We ran GFN1-xTB (tight binding) on gallium(III) arsenide (under biaxial strain of +1.2% in the (110) plane) and found that its volume is 24.5 Å³/atom. Experimentally, unstrained GaAs (F-43m) has a volume of 22.59 Å³/atom (diffraction). We ran PET-OMat-S (machine-learned potential) on HfCo6Ge4Si2 (P-6m2) and found that its volume is 12.8 Å³/atom. We ran DFT (PBEsol) on NbMnCoAl (F-43m) and found that its volume is 12.8 Å³/atom. We ran DFT (PBEsol) on γ-Nb4N3 (I4/mmm) (under biaxial strain of +1% in the (100) plane) and found that its volume is 11.9 Å³/atom.